Hf$_{2}$ZrSnS$_{8}$ [No. 1] (P1 configuration) was studied in SevenNet-l3i5+D3(BJ) (machine-learned potential), where its formation enthalpy equals -1.4 eV atom⁻¹.
Within SG4, MgScRhPt [No. 131] is found to have a DOS near E$_{F}$ (about ±0.4 eV) of 0.291 states/eV per atom.
BaSc$_{4}$O$_{7}$ [No. 59] was studied in r2SCAN, where its strong-absorption onset (α = 10 μm⁻¹) equals 5.245 eV, its power reflection coefficient at 589 nm equals 10.97 %, its real part of the complex refractive index at 589 nm equals 1.990, its Im(ñ) at 589 nm equals 0.000, its real part of the complex refractive index at 193 nm equals 2.615 and its Im(ñ) at 193 nm equals 0.932.
SrPtGa$_{6}$ [No. 123] was studied in MS-PBEl, where its formation enthalpy equals -0.5 eV atom⁻¹.
Within rSCAN, Ga4PAs3 [Amm2] is found to have a calculated E$_{gap}$ of 1.2 eV. As measured, Ga4PAs3 (alloy, F-43m) has a band gap of 1.72 eV (film, photoluminescence).
SNF$_{3}$ [No. 62] (at a pressure of 2 GPa) was studied in rev-vdW-DF2 (remark: doubtful: two programs disagree under rev-vdW-DF2), where its mean atomic volume equals 14 Å³/atom.
Within PBEsol, Li2ZnGeS4 [Aem2] is found to have a formation enthalpy of -0.9 eV atom⁻¹.
Within LAK, Ta$_{5}$W$_{3}$ [No. 123] is found to have a DOS near E$_{F}$ (about ±0.2 eV) of 0.864 states/eV per atom.